Be3HgS2Se2 [Pmm2] (+0.8% biaxial strain parallel to (001)) was studied in DFT (LDA), where its cell volume per atom equals 17.7 Å^3/atom.
In2Te5 [I4/m] (-4.5% biaxial strain parallel to (001)) was studied in DFT (PBEsol), where its cell volume per atom equals 30.8 Å^3/atom. When unstrained In2Te5 (C2/c) is measured, the volume is 35.19 Å³/atom (diffraction).
SnNa2H6 [Fm-3m] was studied in DFT (r2SCAN), where its cell volume per atom equals 12.2 Å^3/atom.
Within hybrid DFT (HSE06), Al4AgZnAu4Sr2 [C2/m] is found to have a cell volume per atom of 21.2 Å^3/atom.
AuRb3Cl2 [Immm] was studied in hybrid DFT (HSE06), where its cell volume per atom equals 39.6 Å^3/atom.
AlZr2C MAX phase was studied in rMS-RPBEl, where its cell volume per atom equals 17.5 Å^3/atom.
Within HISS, SbCrO3 [R3c] (remark: doubtful) is found to have a cell volume per atom of 12.4 Å^3/atom.
AlCr [Pm-3m] was studied in DFT (LDA) (remark: not the ground state), where its cell volume per atom equals 13.1 Å^3/atom.
Within DFT (r2SCAN), InHgCuS3 [P1] is found to have a cell volume per atom of 22.8 Å^3/atom.
Within LAK, CuPt-ordered Ga0.5Al0.5As is found to have a cell volume per atom of 24.4 Å^3/atom.
Within DFT (PBEsol), PtPdSe2 [Pmmm] is found to have a cell volume per atom of 21.4 Å^3/atom.
Within HISS, HfTiSi4C6 [Cm] is found to have a cell volume per atom of 11.5 Å^3/atom.
monoclinic VInO4 [C2/m] was studied in DFT (r2SCAN), where its cell volume per atom equals 13.8 Å^3/atom. Experimentally, VInO4 (Cmcm) has a volume of 13.53 Å³/atom (diffraction).
PtGe [P2_13] was studied in hybrid DFT (HSE06), where its cell volume per atom equals 16.2 Å^3/atom. In experiments on PtGe (Pnma), the volume is 16.08 Å³/atom (diffraction).
AuPtAg10 [Fmmm] was studied in HSEsol, where its cell volume per atom equals 16.6 Å^3/atom.
Within hybrid DFT (HSE06), ZrBe5 [P6/mmm] is found to have a cell volume per atom of 10.3 Å^3/atom.
ordered PbSe0.5Te0.5 [P4/nmm] was studied in DFT (LDA), where its cell volume per atom equals 30.3 Å^3/atom.
Zr4V3CrGe4 [C2/m] (at 15 GPa) was studied in optPBE-vdW, where its cell volume per atom equals 15.6 Å^3/atom.
YZr2N3 [I4/mmm] was studied in r²SCAN-L, where its cell volume per atom equals 12.8 Å^3/atom.
β-WB [Cmcm] (-1.2% uniaxial strain along [010]) was studied in PET-OMat-S (machine-learned potential), where its cell volume per atom equals 10.5 Å^3/atom. Experiment gives unstrained WB (I41/amd) a volume of 10.27 Å³/atom (diffraction).
Within SG4, LuCsO2 [R-3m] is found to have a cell volume per atom of 17.4 Å^3/atom.
L12 FeCu3 [Pm-3m] was studied in DFT (r2SCAN) (remark: not the ground state), where its cell volume per atom equals 11.8 Å^3/atom.
Zr2SSe2Te [Cm] was studied in r²SCAN+D3(BJ)-ATM, where its cell volume per atom equals 26.9 Å^3/atom.
Within DFT (r2SCAN), Hf2N2O [I4/mmm] (remark: doubtful) is found to have a cell volume per atom of 17.3 Å^3/atom.